Simulation summary

Ca1 Fe3 Mg1 N8 Si3 in P-4, No. 81 by r2SCAN → density 4.00 g/cm³, energy above competing phases 131 meV/atom, cohesive energy 5.20 eV/atom, states at Fermi level 0.40 per eV per atom
Li2 Pd1 Si1 in F-43m, No. 216, spin-orbit: if heavy by r2SCAN → phonon-limited resistivity at 300 K along the best direction in r2SCAN, with any correction for spin-orbit coupling 9.24 μΩ cm, ratio of the highest to the lowest resistivity by direction in r2SCAN, with any correction for spin-orbit coupling 1.00, phonon-limited resistivity at 77 K by Ziman's formula in r2SCAN, with any correction for spin-orbit coupling 1.27 μΩ cm, rise of the phonon-limited resistivity with temperature at 300 K in r2SCAN, with any correction for spin-orbit coupling 0.384 % per K, Drude lifetime of the electrons at 300 K in r2SCAN, with any correction for spin-orbit coupling 9.1 fs, plasma energy in r2SCAN, with any correction for spin-orbit coupling 7.63 eV
Ag3 Ge4 P6 Pb1 in Fmm2, No. 42 by Meep, on r²SCAN with the gap of HSE06 → wire-grid extinction ratio at 365 nm 55.9 dB, wire-grid transmittance at 365 nm 59 %
Li2 S3 Si1 in Imm2, No. 44, temperature: 300 by Boltzmann equation in PET-MAD, on a structure that the potential relaxed and DFT didn't → mean lattice thermal conductivity at 300 K by the Boltzmann equation in a learned potential 13.92 W/(m K), lattice thermal conductivity in its best direction at 300 K by the Boltzmann equation in a learned potential 23.39 W/(m K), lattice thermal conductivity in its worst direction at 300 K by the Boltzmann equation in a learned potential 8.68 W/(m K), ratio of the best direction's lattice thermal conductivity to the worst's at 300 K by the Boltzmann equation in a learned potential 2.69, mean lattice thermal conductivity with one isotope of each element at 300 K by the Boltzmann equation in a learned potential 14.16 W/(m K), mean width of the phonons, as a share of their frequency, at 300 K by the Boltzmann equation in a learned potential 1.15 %
V3N in P6322 by r2SCAN → density 6.10 g/cm³, energy above competing phases 61 meV/atom, cohesive energy 5.47 eV/atom, states at Fermi level 1.10 per eV per atom [experiment: V3N (hexagonal): density 5.98 g/cm³]
silver molybdate (Ag2MoO4) in Fd-3m, No. 227, temperature: 300 by Boltzmann equation in r²SCAN+U → mean width of the phonons, as a share of their frequency, at 300 K by the Boltzmann equation in r2SCAN+U 15.61 %
O7 Sb2 Th1 in Imma, No. 74, wavelength: 248, thickness: 2000, diameter: 80, bias: 5, gap: HSE06, bands: semilocal by AMSET (on r²SCAN's bands) → mobility of electrons in the photodiode 42.7 cm²/(V s), mobility of holes in the photodiode 1.9 cm²/(V s)
sinoite (disilicon dinitride oxide) by r2SCAN → calculated least direct gap 5.60 eV
strontium metaborate (SrB2O4) in Pbcn, No. 60 by r2SCAN → volume 12 Å³/atom [experiment: volume 12.26 Å³/atom (293 K, diffraction)]
NaCa2Au2 in P4/mbm by a learned potential, on a structure that the potential relaxed and DFT didn't → volume by a learned potential, on a structure that it relaxed and DFT didn't 25.49 Å³ per atom, formation energy by a learned potential, on a structure that it relaxed and DFT didn't -0.536 eV per atom, energy above rivals by a learned potential, on a structure that it relaxed and DFT didn't 37 meV per atom
Co4 Fe1 Ta1 in P3m1, No. 156 by r²SCAN, at 300 K with vibrations → volume at 300 K with vibrations by r2SCAN 12.36 Å³ per atom
Ga3 Nb1 Ru4 in Im-3m, No. 229, (211)-oriented surface by r2SCAN → surface energy 2.4 J/m2
Ag1 In3 Te5 in R3, No. 146 by HSE06 → calculated band gap 1.7 eV [experiment: Ag0.5In1.5Te2.5 (alloy): band gap 0.9 eV (298 K, indirect)]
Pb1 S2 Sn1 in R3m, No. 160 by r2SCAN → bulk modulus 41 GPa
SrPt4As6 in C2/c by derived from AMSET without the carriers' screening of phonons (r²SCAN's bands fitted to HSE06's, with spin-orbit coupling), and from the phonons' Boltzmann equation (r²SCAN) → peak figure of merit with electrons at 600 K for the lattice scaled from 300 K 0.46
VO2(M1) in P21/c, no spin by r²SCAN+U → density 4.74 g/cm³ [experiment: VO2 (P21/c): density 4.65 g/cm³ (specific gravity)]
Bi1 S3 Sb1 in Pnma, No. 62, (301)-oriented surface by r²SCAN+rVV10 → surface energy 0.3 J/m2
Cd3 S1 Te2 in Cc, No. 9 by r2SCAN → magnetic moment 0.0 μB/atom
As3 Ge1 in R-3m, No. 166 by r2SCAN → magnetic moment 0.0 μB/atom
cobalt dioxide (CoO2) in Pnnm, No. 58 by Meep, on r²SCAN → wire-grid extinction ratio at 365 nm 22.3 dB, wire-grid transmittance at 365 nm 67 %
Ba2 Ce1 Mn1 O6 in Fm-3m, No. 225 by r2SCAN → density 6.60 g/cm³, energy above competing phases 17 meV/atom, cohesive energy 5.85 eV/atom
Ge2 Mg1 Tb2 in P4/mbm, No. 127 by r2SCAN (remark: 4f moments left out) → magnetic moment 0.0 μB/atom
K4ZnGa12P10 in I-43m, temperature: 900, bands: hse06, carriers: electrons, doping: 19 by perturbation theory (r²SCAN) → electronic permittivity, as AMSET was given it 10.9
B4 Hf1 Lu1 in P6/mmm, No. 191 by G0W0 from r²SCAN → lifetime of electrons at 2 eV by G0W0 13.9 fs, inelastic mean free path of electrons at 2 eV by G0W0 12.6 nm, inelastic mean free path of electrons at 5 eV by G0W0 2.9 nm, lifetime of holes at 2 eV by G0W0 13.2 fs, inelastic mean free path of holes at 2 eV by G0W0 5.0 nm